First-principles data

Formula, Symmetry, System, expt., Theory, Remark, Result
MoWS2Se2, P2/m, "two-dimensional crystal, 3 layers thick", "MoWS2Se2 (alloy, P63/mmc): optical gap = 1.74 eV (nanostructure, UV-Vis absorbance)", MS1, -, calculated band gap 1.16 eV
Sn3Zn3TaZr2Mg3, P-1, -, -, DFT (PBEsol), -, density 7.336 g/cm³; mean distance to the nearest neighbour 2.924 Å; lattice constant a 5.902 Å; lattice constant b 5.936 Å; lattice constant c 7.295 Å; mean distance from Zr to its 12 nearest neighbours 2.989 Å
HfBC, P-6m2, -, -, MACE-MPA-0 (machine-learned potential), doubtful: it relaxed to a cell whose proportions differ from the given one's by over 8%, energy of mixing from HfB2 and HfC2 in the P6/mmm structure -2.891 meV/atom
Ga6FeY2, Fm-3m, -, -, PBEsol+SOC, -, "density of states within about 0.4 eV of the Fermi level 0.462 states/eV per atom; largest spin moment on one atom 1.571 μB; largest orbital moment on one atom, in size 0.083 μB"
MgPtPdAu, Pmmm, "neutral Au vacancy, 32-atom cell, from the pure elements", -, hybrid DFT (HSE06), doubtful: it includes the strain energy of another functional's geometry, formation energy 1.74 eV
ZnHgMgS3, P3m1, "point defect Ag_{Hg} (site 2 of 2), substituted fraction x = 1/6", -, hybrid DFT (HSE06), doubtful, net spin moment of the cell 0.000 μB; largest spin moment on one atom 0.000 μB
Sc3LaO6, R3, "point defect Zr_{La}, substituted fraction x = 1/4", -, DFT (r2SCAN), -, lattice constant a 5.518 Å; lattice constant c 14.26 Å; mean distance from the doped site to its 3 nearest neighbours 2.142 Å; change in volume per atom -1.323 %
LaPdHg, P31m, "Zn substituting for Pd (next to 6 Hg and 3 La), 1 in 9", -, DFT (r2SCAN), -, lattice constant a 7.846 Å; lattice constant c 4.019 Å; mean distance from the doped site to its 9 nearest neighbours 2.959 Å; change in volume per atom 0.129 %